formula & symmetry & case & functional & remark & result & measured \\
\hline
tetragonal Zr2GeSiO8 & I-4 & +1.5% (110) biaxial strain & GGA-PBE & - & strain energy 4.611 meV atom⁻¹; average in-plane stress (tensile positive) 4.980 GPa & - \\
orthorhombic Al6CuNi5 & Cmmm & [001]–[100] shear strain: +1.2% & GGA-PBEsol & - & electronic DOS in a window of about ±0.4 eV centered on the Fermi energy 0.345 states/eV per atom; strain energy 0.671 meV atom⁻¹; shearing stress (τ) 1.485 GPa & - \\
tetragonal Sn2P & I41/amd & +1.5% (001) biaxial strain & GGA-PBEsol & - & length of lattice vector a 5.565 Å; length of lattice vector c 8.994 Å; ρ_calc 6.401 g/cc; average nearest-neighbor distance 2.729 Å; shortest Sn–X distance (X in the first shell) 2.729 Å; largest Sn–ligand distance in the first coordination shell 3.066 Å & - \\
hexagonal boron nitride & P-6m2 & - & PET-OMat-S (machine-learned potential) & doubtful: it includes the strain energy of another functional's geometry & structural energy difference relative to the P63/mmc form 2572 meV atom⁻¹ & - \\
HfMoCN & P3m1 & - & LDA & - & ρ_calc 11.83 g/cc; average nearest-neighbor distance 2.171 Å; length of lattice vector a 2.979 Å; length of lattice vector c 5.485 Å; average of the 6 shortest interatomic distances from the Hf site 2.250 Å & - \\
orthorhombic ordered Ta0.5Nb0.5O2 & Cmmm & pressurized to 10 GPa & r²SCAN & - & length of lattice vector a 6.918 Å; length of lattice vector b 6.927 Å; length of lattice vector c 2.851 Å; ρ_calc 8.213 g/cc; average nearest-neighbor distance 1.984 Å & - \\
hexagonal InMo3Te3 & P63/m & - & LDA & - & lowest optical phonon frequency at Γ (imaginary shown as negative) 40.11 cm⁻¹ & - \\
trigonal PtCo10Fe3 & P3m1 & +2% (0001) biaxial strain & GGA-PBEsol & - & magnetization M 1.69 Bohr magnetons per atom & - \\
Fe2GeO & Cmmm & - & SCAN & - & magnetization M 1.42 Bohr magnetons per atom & - \\
trigonal WMoSSe3 & P3m1 & -1.5% [0001] uniaxial strain & rev-vdW-DF2 & - & V/N 19.6 Å³ per atom & - \\
cubic iron & Fm-3m & - & EAM (force field) & - & G_VRH 12.36 GPa; isotropic Young's modulus in the Voigt–Reuss–Hill (VRH) scheme 34.35 GPa; second-order elastic constant C11 68.82 GPa; second-order elastic constant C12 43.07 GPa; second-order elastic constant C44 12.03 GPa; νH 0.389 & Fe (Im-3m): shear modulus 81 GPa (industrial pure iron); Fe (bcc, Im-3m): Young's modulus 200 GPa (average); Fe (α, Im-3m): Poisson's ratio 0.29 (298 K) \\
WMnO4 & Cmmm & - & HSE & - & largest local magnetic moment (spin contribution) 4.270 Bohr magnetons & WMnO4 (P2/c): ordered moment 4.6 μB (for Mn, at a low temperature, by neutron powder diffraction, on a polycrystal) \\
hexagonal Sn2CuAu & P-6m2 & - & PET-OMat-S (machine-learned potential) & - & G_VRH 24.39 GPa; isotropic Young's modulus in the Voigt–Reuss–Hill (VRH) scheme 65.68 GPa; second-order elastic constant C11 95.01 GPa; second-order elastic constant C12 59.94 GPa; second-order elastic constant C13 51.32 GPa; second-order elastic constant C33 130.6 GPa & - \\
germanium & - & - & r²SCAN & - & V/N 22.9 Å³ per atom & volume 22.63 Å³/atom (298 K, diffraction) \\
cubic Pt3V & Pm-3m & -1% (111) biaxial strain & r²SCAN & - & magnetization M 0.34 Bohr magnetons per atom & unstrained Pt3V (Pm-3m): saturation moment per atom 0.025 μB (4.2 K, high-field magnetization to 150 kOe) \\
monoclinic VTiO4 & Pc & +1.5% [001] uniaxial strain & MACE-MPA-0 (machine-learned potential) & - & V/N 10.7 Å³ per atom & - \\